Simulation summary

| formula | space group | system | theory | remark | calculated Eg^dir [eV] | lab value |
|---|---|---|---|---|---|---|
| demicheleite-(I) (bismuth sulfoiodide) | - | (010) facet, 4.2 Å film | GGA-PBE | - | 2.372 | bulk BiSI (Pnma): smallest direct gap 1.63 eV (room-temperature photoluminescence peak) |
| h-tungsten trioxide | P6/mmm, #191 | (11-20) facet, 8.6 Å film | GGA-PBE | - | 0.779 | bulk WO3 (P21/c): smallest direct gap 3.5 eV (direct optical gap, photoelectrochemical) |
| rutile titanium dioxide | - | (001) facet, 8.9 Å film | HSE06 hybrid DFT | - | 4.042 | bulk TiO2 (rutile, P42/mnm): smallest direct gap 3.2 eV |
| ordered Si0.5Ge0.5 | Pmma, #51 | (001) facet, 22.2 Å film, hydrogen-capped | HSEsol | - | 1.281 | - |
| In2BAs3 | P3m1, #156 | (11-20) facet, 8.1 Å film | GGA-PBE | - | 0.839 | - |
| Pd3P2S8 | P-3m1 | sheet, 2 layers | PBE0@PBE | - | 3.619 | - |
| 2H-gallium(II) sulfide | - | 2D slab, 2 layers | PBE0@PBE | - | 3.931 | bulk GaS (hexagonal, P63/mmc): smallest direct gap 3.05 eV |
| InGaAlN3 | P21, #4 | (100) facet, 14.7 Å film | HSE06@PBE | - | 2.625 | - |
| zinc telluride | - | (110) facet, 8.7 Å film | r²SCAN+D4 | - | 2.359 | bulk ZnTe (cubic, F-43m): band gap 2.26 eV (300 K) |
| Bi2InSbTe6 | Pm, #6 | 2D slab, 1 layer | HSE06 hybrid DFT | - | 1.278 | - |
| ferroelectric sodium nitrite | - | (010) facet, 13.6 Å film | PBE0@PBE | - | 4.706 | bulk NaNO2 (Imm2): optical gap 3.14 eV (293 K) |
| ordered Hf0.5Zr0.5O2 | P21/m, #11 | (010) facet, 3.6 Å film | GGA-PBEsol | - | 3.597 | - |
| marcasite-type ruthenium diantimonide | - | (010) facet, 16.7 Å film | HSEsol | doubtful: the step to a band edge, which was taken from another method's bands, may not hold here | 0.727 | bulk RuSb2 (orthorhombic marcasite-type, Pnnm): smallest direct gap 0.79 eV (single crystal, along c, infrared reflectivity) |
| InAl2P3 | P3m1, #156 | (11-20) facet, 6.0 Å film | GLLB-SC | - | 1.767 | - |
| AuScSSe | P3m1, #156 | - | rSCAN | doubtful: the gap is so narrow that the bands may be crossed or inverted | 0.077 | - |
| HP3-silicon disulfide | - | (110) facet, 12.0 Å film | HSE06@PBE | - | 3.622 | - |
| ordered Ge0.5Si0.5O2 | P-421m, #113 | (100) facet, 8.7 Å film | PBEsol+D3(BJ) | - | 2.735 | - |
| Li4AlTaO6 | Amm2, #38 | - | HSE06@PBE | - | 5.608 | - |
| ordered PbS0.5Se0.5 | P4/nmm, #129 | (100) facet, 4.3 Å film | HSE06@PBE | - | 2.382 | bulk PbS0.5Se0.5 (alloy, Fm-3m): band gap 0.33 eV (300 K) |
| scheelite-type zirconium germanate | - | (001) facet, 7.9 Å film | GGA-PBE | - | 3.582 | - |
| cadmium selenide | - | (110) thin film, about 13 Å thick, with S for the outermost Se | HSE06@PBE | - | 1.774 | - |
| GaAl2P3 | I-4m2, #119 | (100) facet, 3.9 Å film | HSE06@PBE | - | 3.083 | - |
| NaAs | P212121, #19 | (100) facet, 14.8 Å film | HSE03 | doubtful: the gap is so narrow that the bands may be crossed or inverted | 0.093 | - |
| GaVC2 | R3m | - | DFT-LDA | - | 1.367 | - |